DFT results

Crystal  Space group  Functional  Mean atomic volume [A^3/atom]  lab value
Cs2CdSn3Se8  P212121  vdW-DF3-opt2  33.0  volume 33.44 Å³/atom (293 K, diffraction)
SiB6  Pm-3m  revTPSS  10.0  volume 10.06 Å³/atom (diffraction)
defect chalcopyrite HgGa2S4  I-4  DFT-PBE  23.7  volume 22.21 Å³/atom (diffraction)
La2O2Te  I4/mmm  revTPSS  22.2  volume 22.13 Å³/atom (diffraction)
α-hafnium  -  B3LYP  23.1  volume 22.35 Å³/atom (diffraction)
skutterudite rhodium triarsenide  -  vdW-DF2  21.9  volume 18.86 Å³/atom (diffraction)
rocksalt nickel oxide  -  MS2  9.0  volume 9.11 Å³/atom (diffraction)
monoclinic Mn₂Al₃Si₃O₁₁(OH)₃  P2₁/m  SCAN  9.0  volume 9.33 Å³/atom (diffraction)
tetragonal LiBa₄Ga₅Se₁₂  P-42₁c  DFT-PBE  28.7  volume 27.35 Å³/atom (93 K, diffraction)
orthorhombic CaAl₂Si₂O₇(OH)₂·H₂O  Cmcm  DFT-r2SCAN  8.9  volume 8.90 Å³/atom (diffraction)
orthorhombic CsDyCdSe₃  Cmcm  r2SCAN+D3  31.0  volume 31.00 Å³/atom (153 K, diffraction)
Na7Co2O6  C2/c  LAK  14.0  volume 14.47 Å³/atom (diffraction)